Simulation summary

With DFT (r2SCAN), we obtain for the (110) surface of AuAlTe2 (space group I-42d) a surface energy of 0.20 J/m2.
With DFT (r2SCAN), we obtain for cubic Ta$_4$Co$_8$Ga$_3$Al (space group Pm$\bar{3}$m) an energy of formation of -0.40 eV/atom.
With PBEsol, at the ground state's structure, we obtain for NaBa4Lu3H6O6 (space group P21/c) (site: Lu1) an estimated depth of Ce³⁺'s 5d level below the conduction band of 1.19 eV.
With DFT (r2SCAN), we obtain for the (102) surface of tetragonal SrLaAlGeO$_6$ (space group P4$_2$/mmc) a surface energy of 1.44 J/m2.
With DD-r2SCANH with spin-orbit coupling, we obtain for tetragonal Cu$_2$InGaS$_4$ (space group I$\bar{4}$2m) a calculated band gap of 1.42 eV.
With DFT (r2SCAN), we obtain for orthorhombic V$_2$Ni$_2$Pt (space group Immm) a density of 11.03 g/cm³, a cohesive energy of 5.22 eV/atom and a states at Fermi level of 0.797 per eV per atom.
With r2SCAN+U, we obtain for tetragonal PbCrO$_4$ (space group I4$_1$/a) a volume of 14.0 Å³/atom. When PbCrO4 (P21/c) is measured, the volume is 14.62 Å³/atom (diffraction).
Calculations on orthorhombic Ca$_2$NH (space group Pnma) with revTPSS yield a net moment of 0.00 μB/atom.